Simulation summary

Ag in Fm-3m / PBE+D3(BJ) / bulk elastic modulus: 114 GPa; vs expt.: bulk modulus = 103.8 GPa (300 K, adiabatic)
gallium selenide (GaSe) in P6$_{3}$/mmc, hexagonal, started as wurtzite / PBE+D3(BJ) / volume per atom: 24.6 Å^3/atom; vs expt.: GaSe (P-6m2): volume = 24.14 Å³/atom (diffraction)
Fe-Pt-Ni compound Fe$_{2}$PtNi in Pmmm, orthorhombic, +1.2% uniaxial strain along [010] / PBEsol / volume per atom: 12.2 Å^3/atom
Th-Ga compound ThGa in Pm-3m, cubic / rVV10+SOC / electronic DOS in a window of about ±0.2 eV centered on the Fermi energy: 1.339 states/eV per atom / average Fermi velocity: 3.993 10⁵ m/s / relative energy vs. the Pnma polymorph: 160.6 meV atom⁻¹
ordered Mg$_{0.5}$Zn$_{0.5}$Te in P-4m2, tetragonal / LDA / hole effective mass m$_{h}$* harmonically averaged over directions: 0.257 mₑ
Na$_{2}$FBr in Pmmn, orthorhombic / PBE / calculated minimum vertical band gap: 3.264 eV
YAl2N3 in Immm, on the lattice of YSc2N3 / rev-vdW-DF2 (remark: without LO-TO splitting) / highest Γ-point phonon frequency: 527 cm^-1
2H-gallium arsenide / GFN1-xTB (tight binding) (remark: without LO-TO splitting) / highest Γ-point phonon frequency: 216 cm^-1; vs expt.: GaAs (P63mc): highest zone-centre phonon = 267 cm⁻¹ (nanostructure, Raman scattering at room temperature)
Ga2AlPAs2 in Pm, +1% biaxial strain in the (001) plane / SevenNet-0 (machine-learned potential) / E$_{strained}$ − E$_{unstrained}$: 1.808 meV atom⁻¹ / mean in-plane normal stress in the tension-positive convention: 1.252 GPa
cesium silver cobalt fluoride (Cs$_{2}$AgCoF$_{6}$) in Fm-3m, cubic / PBE (remark: doubtful: it includes the strain energy of another functional's geometry) / enthalpy of formation: -2.07 eV atom⁻¹
LiFeSnO4 in Imma / PBE+U / lattice parameter along the a axis: 6.054 Å / lattice parameter b: 6.300 Å / c-axis length: 8.728 Å
bismuth ruthenium iron oxide (BiRuFe$_{2}$O$_{6}$) in R3, rhombohedral / PET-OMat-S (machine-learned potential) (remark: not the ground state; without LO-TO splitting) / highest Γ-point phonon frequency: 518 cm^-1
lithium bismuth telluride (LiBiTe$_{2}$) in R-3m, rhombohedral / SevenNet-0 (machine-learned potential) / volume per atom: 29.8 Å^3/atom
GeGa$_{2}$Te$_{4}$, free-standing 2D crystal / PBEsol / electronic DOS in a window of about ±0.2 eV centered on the Fermi energy: 0.200 states/eV per atom
lithium zirconium oxide (Li$_{8}$ZrO$_{6}$) in R-3, rhombohedral / PBEsol / lattice parameter along the a axis: 5.453 Å / c-axis length: 15.41 Å / mass density: 3.047 g/cm³ / average nearest-neighbor distance: 1.928 Å / min. Li–1NN distance: 1.877 Å / maximum first-shell Li–neighbour separation r$_{max}$: 2.631 Å; vs expt.: density = 2.99 g/cm³
AlBSb$_{2}$ in R3m, rhombohedral / PBE+D4 (remark: doubtful) / electronic DOS in a window of about ±0.2 eV centered on the Fermi energy: 0.047 states/eV per atom
indium gallium aluminum arsenide (InGa$_{2}$Al$_{2}$As$_{5}$) in Cm, monoclinic, +2% biaxial strain in the (001) plane / r2SCAN+D3(BJ) / electron band mass: 0.07 mₑ
ScB$_{3}$N$_{4}$ in Imm2, orthorhombic, on the lattice of AlB3N4 / r2SCAN+D3(BJ) / electronic DOS in a window of about ±0.2 eV centered on the Fermi energy: 0.111 states/eV per atom
ordered Si$_{0.5}$Ge$_{2.5}$N$_{4}$ in Pm, monoclinic, +1.6% biaxial strain in the (001) plane / LAK / calculated energy gap: 3.14 eV
Co-Ni-Al compound CoNiAl$_{2}$ in P2$_{1}$, monoclinic, -3% uniaxial strain along [100], other dimensions held / AM05 / electronic DOS in a window of about ±0.2 eV centered on the Fermi energy: 0.732 states/eV per atom
ordered Cd$_{0.5}$Zn$_{0.5}$S in Pm, monoclinic, -0.75% biaxial strain in the (001) plane / PET-OMat-S (machine-learned potential) / E$_{strained}$ − E$_{unstrained}$: 0.901 meV atom⁻¹ / mean in-plane normal stress in the tension-positive convention: -0.844 GPa
α-cesium chloride in Pm-3m, cubic, +1.5% biaxial strain in the (001) plane / HSE06 / calculated minimum vertical band gap: 6.519 eV; vs expt.: unstrained CsCl (Pm-3m): band gap = 8.3 eV
Al$_{2}$Ga$_{4}$SbPAs$_{4}$ in C2, monoclinic, +2% biaxial strain in the (001) plane, other dimensions held / PBEsol / average nearest-neighbor distance: 2.478 Å / min. Ga–1NN distance: 2.436 Å / maximum first-shell Ga–neighbour separation r$_{max}$: 2.615 Å
monoclinic HfO2 in P21/c / HSE06@PBE / calculated energy gap: 5.86 eV; vs expt.: band gap = 6.0 eV (monoclinic, approximate)
platinum nickel phosphide (Pt$_{3}$Ni$_{3}$P$_{2}$) in P-4m2, tetragonal / r2SCAN / electronic DOS in a window of about ±0.2 eV centered on the Fermi energy: 0.839 states/eV per atom
Co-Ru compound CoRu in Pm-3m, cubic / PET-OMat-S (machine-learned potential) (remark: doubtful: the cell is unstable against strain in DFT) / elastic tensor component C$_{11}$: 175.2 GPa / elastic tensor component C$_{12}$: 239.6 GPa / elastic tensor component C$_{44}$: 148.2 GPa
platinum manganese (MnPt) in Pm-3m, cubic / r2SCAN (remark: not the ground state) / volume per atom: 15.1 Å^3/atom; vs expt.: MnPt (P4/mmm): volume = 13.79 Å³/atom (diffraction)
platinum (Pt) / PBEsol / volume per atom: 15.0 Å^3/atom; vs expt.: volume = 15.08 Å³/atom (diffraction)
tin tungsten oxide (SnWO$_{5}$) in Pmn2$_{1}$, orthorhombic, at 6 GPa / PBEsol / lattice parameter along the a axis: 3.766 Å / lattice parameter b: 3.825 Å / c-axis length: 13.24 Å / mass density: 6.661 g/cm³ / average nearest-neighbor distance: 1.874 Å
GeSi$_{2}$ in Cm, monoclinic / SevenNet-0 (machine-learned potential) / volume per atom: 21.5 Å^3/atom
In2GaAlSb4 in Cm / PBE / volume per atom: 33.2 Å^3/atom
scandium gallium nitride (Sc$_{2}$GaN$_{3}$) in P-3m1, trigonal / PBEsol / calculated energy gap: 0.69 eV